DFT-PBEsol run on K2SeBr6 (Fm-3m) finished: formation energy = -1.1 eV/atom
AM05 run on ZnAg2SiH8 (P3m1), keeping the Ag2ZnGeH8 lattice finished: calculated band gap = 0.0 eV
WC run on SnPb2SeTe2 (Imm2), +1.6% biaxial strain parallel to (010) finished: calculated smallest direct gap = 0.309 eV
DFT (LDA) run on WRb4S4 (P-43m) (remark: doubtful: it includes the strain energy of another functional's geometry) finished: formation energy = -0.9 eV/atom
DFT-PBE run on In3AsSb2 (Imm2), +1.5% [100] uniaxial strain finished: energy relative to the unstrained cell = 1.178 meV/atom, uniaxial stress, positive in tension = 0.728 GPa
DFT (LDA) run on ordered In0.25Ga0.25Al0.5N (I-4), 5 GPa finished: calculated band gap = 2.3 eV
DFT-PBEsol run on NbWV2O8 (Imm2) (remark: doubtful) finished: largest spin moment on one atom = 1.671 μB
DFT (LDA) run on NaNCO (R3m) finished: static dielectric constant = 4
DFT-PBEsol run on MgCdZn2Si2O8 (C2), -1.5% biaxial strain in the (010) plane (remark: doubtful) finished: hole mass (harmonic mean over directions) = 3.791 m_e
DFT-HSE06 run on beta-HgS finished: calculated band gap = 0.4 eV [lab value: HgS (F-43m): optical gap = 0.54 eV (film, absorption edge from transmission and reflection)]
DFT-PBE run on AlGaNAs (R3m) finished: volume = 19 Å³/atom
DFT (LDA) run on tetragonal PdBi2 (remark: without LO-TO splitting) finished: highest zone-center phonon = 112 cm-1
DFT-r2SCAN run on CsCl-type NaCl finished: electron effective mass = 0.38 m_e
HSE06@PBE run on Al5InP6 (Cm) finished: calculated band gap = 2.2 eV
MACE-MPA-0 (machine-learned potential) run on ZrSi4Ge5 (R3m) finished: formation energy = 0.1 eV/atom
DFT (LDA) run on In2AsAlN4 (Pm) (remark: doubtful: the gap is so narrow that the bands may be inverted) finished: hole mass (harmonic mean over directions) = 0.682 m_e
DFT-PBE run on GaIn5N6 (Pmm2), +4.5% biaxial strain parallel to (001) finished: longest distance from N to its first shell of neighbours = 2.228 Å, strain normal to the (001) plane = -6.028 %
DFT (LDA) run on ordered Cs0.5K0.5CaAs (Pmmm) finished: volume = 36 Å³/atom
DFT-PBE run on ordered PdSe0.5Te0.5 (P-6m2), +2% biaxial strain parallel to (0001) finished: volume = 21 Å³/atom
PET-OMat-S (machine-learned potential) run on EuGeP2 (P3m1) finished: lowest optical phonon at the zone centre (negative if imaginary) = 28.07 cm⁻¹
r²SCAN+rVV10 run on ReMoS3Se (P3m1), -1.5% biaxial strain parallel to (0001) finished: density of states within about 0.2 eV of the Fermi level = 0.334 states/eV per atom
DFT-PBEsol run on InAlN2 (P3m1), +1% biaxial strain in the (0001) plane, other dimensions held (remark: without LO-TO splitting) finished: highest zone-center phonon = 690 cm-1
DFT-PBE run on BaSi (Cmcm), at 1.5 GPa (remark: doubtful) finished: mean Fermi velocity = 2.992 10⁵ m/s
MACE-MPA-0+D3(BJ) (machine-learned potential) run on Lu2TaNbO8 (P2), -2.25% uniaxial strain along [100] finished: energy relative to the unstrained cell = 5.373 meV/atom, uniaxial stress, positive in tension = -6.321 GPa